Computed values

1. trigonal FePt2 (space group P-3m1, #164): PET-OMat-S (machine-learned potential) volume per atom 14.6 Å3/atom
2. rhombohedral ordered W0.75Mo0.25 (space group R-3m, #166): MACE-MPA-0 (machine-learned potential) volume per atom 15.9 Å3/atom
3. orthorhombic ordered GaHf0.5Zr0.5P2F (space group Imm2, #44), external pressure of 4 GPa: PET-OMAD-S+D3(BJ) (machine-learned potential) volume per atom 17.5 Å3/atom
4. beta-Si3N4 (space group P63/m): PBE+D3(BJ) volume per atom 10.5 Å3/atom; vs observed: volume = 10.39 Å³/atom (200 K, diffraction)
5. rock-salt ScN (space group Fm-3m): LDA volume per atom 10.9 Å3/atom; vs observed: volume = 11.39 Å³/atom (diffraction)
6. monoclinic Pt6CoNiSi8 (space group Cm, #8): PBE volume per atom 14.6 Å3/atom
7. BiVO4 (space group Cmmm): PBE volume per atom 13.1 Å3/atom; vs observed: BiVO4 (Pbcn): volume = 13.46 Å³/atom (diffraction)
8. hexagonal GdAl3C3 (space group P6_3/mmc, #194): PBE+U volume per atom 12.9 Å3/atom
9. monoclinic CoNiAl2 (space group P2_1, #4): PET-OMat-S (machine-learned potential) volume per atom 12.2 Å3/atom
10. tetragonal Zn3S2Te (space group I-4m2, #119), (001) in-plane biaxial strain of -3%: SevenNet-0 (machine-learned potential) volume per atom 22.6 Å3/atom
11. trigonal ordered Mg0.25Zn0.75O (space group P3m1, #156), (0001) in-plane biaxial strain of +2.4%: PET-OMAD-S+D3(BJ) (machine-learned potential) volume per atom 11.8 Å3/atom
12. trigonal GeSiCSn (space group P3m1, #156): PBEsol volume per atom 18.3 Å3/atom